Computed values

PBE run on Cd2SeS (Pmn21), +1% isotropic strain within the (001) plane (remark: doubtful) finished: mean electronic relative permittivity = 7.517, long-wavelength refractive index (mean over directions) = 2.742 [experiment: Cd2SeS (alloy, P63mc): refractive index 2.35 (film, transmission)]
PBEsol run on Ba2ZrTiO6 (P4/mmm), -1.6% isotropic strain within the (100) plane finished: lattice constant c = 4.040 Å, density = 6.359 g/cm³, mean distance to the nearest neighbour = 2.155 Å, shortest distance from Zr to its first shell of neighbours = 2.020 Å, longest distance from Zr to its first shell of neighbours = 2.094 Å, strain normal to the (100) plane = 1.053 %
rev-vdW-DF2 run on WSeTe (P-6m2), -0.75% isotropic strain within the (0001) plane finished: calculated band gap = 0.59 eV
PBEsol run on Re2O4Cl5 (P1), +1.5% isotropic strain within the (001) plane finished: largest spin moment on one atom = 0.719 μB
PBE+D3(BJ) run on In4ClI3 (P3m1) finished: density = 4.918 g/cm³, mean distance to the nearest neighbour = 3.064 Å, lattice constant a = 4.259 Å, lattice constant c = 18.82 Å, mean distance from the In site to its 7 nearest neighbours = 3.430 Å
RPBE+SOC run on Hf3ZrSe8, free-standing 2D crystal, in-plane strain: +0.75%, biaxial finished: ionization potential = 5.40 eV
PW91 run on Ta4CN2 (I4/mmm) (remark: doubtful: it includes the strain energy of another functional's geometry) finished: energy of formation = -0.84 eV per atom
RPBE run on Cd3ZnS2Se2 (P3m1) finished: calculated smallest direct gap = 0.883 eV
LDA run on ZnSnO2 (P4mm) finished: volume = 15.6 Å³ per atom
MACE-MPA-0 (machine-learned potential) run on Ni2GeSi (Pmc21), +2% biaxial strain in the (010) plane finished: volume = 13.1 Å³ per atom
PBEsol run on Al3PAs2 (I-4m2), +2.25% uniaxial strain along [100], other dimensions held finished: energy relative to the unstrained cell = 4.673 meV/atom, uniaxial stress, positive in tension = 3.007 GPa
SCAN run on CSi7 (Pm) finished: density of states at the Fermi level = 0.052 states/eV per atom
SevenNet-l3i5 (machine-learned potential) run on Ti2NbCP2 (P3m1) finished: energy of formation = -0.99 eV per atom
r²SCAN run on alpha-hafnium (remark: doubtful) finished: mean Fermi velocity = 3.995 10⁵ m/s
MS2 run on HfSeTe, sheet (remark: doubtful) finished: electron affinity = 5.25 eV
PBE run on Ag2CdPb (Pmm2) finished: density of states within about 0.2 eV of the Fermi level = 0.312 states/eV per atom, mean Fermi velocity = 8.813 10⁵ m/s, shear modulus (Hill average) = 7.77 GPa, Young's modulus (Hill average) = 22.24 GPa, Poisson's ratio (Hill average) = 0.431, longitudinal speed of sound in a polycrystal = 2.537 km/s
r²SCAN run on TaWN2 (Pmm2) finished: density of states within about 0.2 eV of the Fermi level = 0.386 states/eV per atom, mean Fermi velocity = 5.177 10⁵ m/s
r2SCAN+D3(BJ) run on MgCd2ZnS4 (P3m1), under biaxial strain of +1.5% in the (0001) plane, other dimensions fixed finished: calculated smallest direct gap = 2.082 eV
LDA run on D019 Zr3Al (remark: doubtful: it includes the strain energy of another functional's geometry) finished: energy of formation = -0.29 eV per atom
PBEsol run on Al2NP (R3m), -1.5% isotropic strain within the (0001) plane finished: strain normal to the (0001) plane = 0.773 %
LDA run on rhombohedral iron(III) fluoride (remark: doubtful) finished: mean electron mass = 4.07 electron masses
PBEsol run on Cu2GeSe3 (copper germanium selenide) (Cc) finished: energy of formation = -0.23 eV per atom [experiment: formation enthalpy -170 kJ/mol (at 298 K, by electromotive force measurements)]
PET-OMat-S+D3(BJ) (machine-learned potential) run on Al3Se2S (Cm) finished: lowest optical phonon at the zone centre (negative if imaginary) = 50.50 cm⁻¹
PET-OMat-S (machine-learned potential) run on In2PAs (P3m1), P3m1 order with 50% unlike pairs finished: energy relative to the P3m1 order with 25% unlike pairs = 0.246 meV/atom
PBE run on Ba2SrHf3O9 (P4/mmm) finished: density = 7.894 g/cm³, mean distance to the nearest neighbour = 2.255 Å, lattice constant a = 4.180 Å, lattice constant c = 12.54 Å, mean distance from the Sr site to its 12 nearest neighbours = 2.925 Å
r2SCAN+D3(BJ) run on Mg6HgTe7 (R3m), at the lattice parameters of Cd6HgTe7 finished: mean electron mass = 0.15 electron masses
PBE+U run on SrTmCrO4 (P21/c) finished: volume = 13.1 Å³ per atom
PW91 run on B2 MnZn (Pm-3m), +1.6% biaxial strain in the (001) plane, other dimensions held finished: net moment = 0.00 μB per atom
LDA run on CSnO4 (R-3m), at 8 GPa (remark: doubtful) finished: density of states within about 0.4 eV of the Fermi level = 0.321 states/eV per atom
PBE run on zinc-blende tin carbide finished: bulk modulus = 115 GPa
LAK run on Ca2TiSnO6 (Fm-3m) finished: lowest optical phonon at the zone centre (negative if imaginary) = -232.5 cm⁻¹
TPSS run on CsYOS (Pmm2) finished: hole mass (harmonic mean over directions) = 0.924 m_e